PBE gives AgNi in P6̄m2, No. 187 a mean Fermi velocity of 2.866 10⁵ m/s and a largest spin moment on one atom of 0.233 μB. PBE gives Pb₂W in P6₂22, No. 180 (at 0.5 GPa) a density of states within about 0.2 eV of the Fermi level of 0.691 states/eV per atom. PBEsol predicts that an atomically thin sheet of GeS has an electron affinity of 3.33 eV. When Cu (Fm-3m) is measured, the volume is 11.81 Å³/atom (diffraction). PBEsol predicts that Cu has a volume of 11.4 Å³/atom. PBEsol predicts that PdCs₂I₆ in Fm3̄m, No. 225 (on the lattice of Rb2PdI6) (remark: doubtful) has an elastic constant C11 of 16.91 GPa, an elastic constant C12 of 16.96 GPa, an elastic constant C44 of 10.54 GPa, a shear modulus (Hill average) of 3.40 GPa, a Young's modulus (Hill average) of 9.57 GPa and a Poisson's ratio (Hill average) of 0.406. PBE+D3(BJ) predicts that TiWSSe₃ in P3m1, No. 156 has a lattice constant a of 3.314 Å, a lattice constant c of 12.45 Å, a density of 7.024 g/cm³, a mean distance to the nearest neighbour of 2.499 Å, a shortest distance from W to its first shell of neighbours of 2.431 Å and a longest distance from W to its first shell of neighbours of 2.552 Å. SevenNet-l3i5 (machine-learned potential) predicts that ZnCu₂Ga in P4/mmm, No. 123 has a formation energy of -0.09 eV/atom. LAK predicts that HfZr2SiO8 in Amm2 (on the lattice of HfZr2TiO8) has a calculated band gap of 3.95 eV. Measurements on HfO2 (monoclinic, P21/c) find a smallest direct gap of 5.61 eV (powder, 300 K, diffuse reflectance). GW (G0W0 from PBE) gives anatase HfO₂ a calculated smallest direct gap of 6.639 eV. PBE gives CdCaSSe in Pmm2, No. 25 a hole mass (harmonic mean over directions) of 2.148 m_e, a shear modulus (Hill average) of 8.48 GPa, a Young's modulus (Hill average) of 23.82 GPa, a Poisson's ratio (Hill average) of 0.404 and a longitudinal speed of sound in a polycrystal of 3.841 km/s. PBE+D3(BJ) predicts that TaHfSe₄ in P2/m, No. 10 (-2.4% biaxial strain in the (100) plane) has a density of states within about 0.2 eV of the Fermi level of 0.355 states/eV per atom, an energy relative to the unstrained cell of 12.80 meV/atom and a mean in-plane stress, positive in tension of -3.908 GPa. PBE predicts that Cu₃Co₂ in R3̄m, No. 166 (+1% biaxial strain in the (0001) plane) has a lattice constant a of 2.536 Å, a lattice constant c of 31.52 Å, a density of 8.755 g/cm³, a mean distance to the nearest neighbour of 2.536 Å, a shortest distance from Cu to its first shell of neighbours of 2.536 Å and a longest distance from Cu to its first shell of neighbours of 2.580 Å. HSEsol gives Ti₂GeSiO₈ in C2/m, No. 12 (on the lattice of Sn2GeSiO8) a calculated smallest direct gap of 2.405 eV. HSE06@PBE gives Si₅GeN₈ in Pm, No. 6 a calculated smallest direct gap of 5.786 eV. PET-OMat-S (machine-learned potential) gives Ta₅Ge₃ in I4/mcm, No. 140 a volume of 16.8 Å³/atom. r2SCAN predicts that Bi2CuSn in Pm has a calculated band gap of 0.00 eV. Measurements on BiScO3 (C2) find a volume of 13.73 Å³/atom (diffraction). PBE gives BiScO3 in Pm-3m a volume of 13.5 Å³/atom. PBE gives Zn₃MgO₄ in P3m1, No. 156 (+0.5% biaxial strain in the (0001) plane) a lowest optical phonon at the zone centre (negative if imaginary) of 71.43 cm⁻¹. PBE+U predicts that Bi₂NiCoEu in P4/nmm, No. 129 has a largest spin moment on one atom of 6.730 μB. LDA gives BSb in P6̄m2, No. 187 a bulk modulus of 54 GPa. PBE gives Ni2Zn2BiAs in P4mm a volume of 16.1 Å³/atom. PET-OMAD-S+D3(BJ) (machine-learned potential) gives CdPTe₃ in C2/m, No. 12 (-2.25% uniaxial strain along [100]) an energy relative to the unstrained cell of 2.501 meV/atom and a uniaxial stress, positive in tension of -1.273 GPa. WC predicts that LiMoTa₂ in Fm3̄m, No. 225 has a density of states at the Fermi level of 0.832 states/eV per atom. PBEsol gives rock salt AgCl (+3% biaxial strain in the (110) plane, other dimensions held) an energy relative to the unstrained cell of 11.85 meV/atom and a mean in-plane stress, positive in tension of 3.023 GPa. In experiments on C (diamond, Fd-3m), the smallest direct gap is 7.4 eV (single crystal, 300 K, type IIa, optical). LDA gives lonsdaleite (C) a calculated smallest direct gap of 5.001 eV. PBE gives TaSi₂CGe₂ in P3m1, No. 156 a volume of 18.1 Å³/atom. PBE predicts that V3GeS4O in P-6m2 has a magnetic moment of 0.73 μB/atom. r2SCAN predicts that Ta₂ZrC₃ in P3̄m1, No. 164 (+1.6% uniaxial strain along [0001]) has a density of states within about 0.2 eV of the Fermi level of 0.280 states/eV per atom, an energy relative to the unstrained cell of 4.133 meV/atom and a uniaxial stress, positive in tension of 7.269 GPa. vdW-DF-C09 predicts that BN in P6₃/mmc, No. 194 (-1% biaxial strain in the (0001) plane) has an electron effective mass of 0.54 m_e. When InN (F-43m) is measured, the highest zone-centre phonon is 457 cm⁻¹ (film, Raman scattering). PET-OMat-S (machine-learned potential) gives InN in F-43m (-3% biaxial strain in the (001) plane, other dimensions held) (remark: without LO-TO splitting) a highest zone-center phonon of 488 cm-1. PBE+SOC predicts that RuTiCN in P3m1 has a density of states within about 0.2 eV of the Fermi level of 0.567 states/eV per atom. PBE gives InScSe3 in R-3c a volume of 26.4 Å³/atom.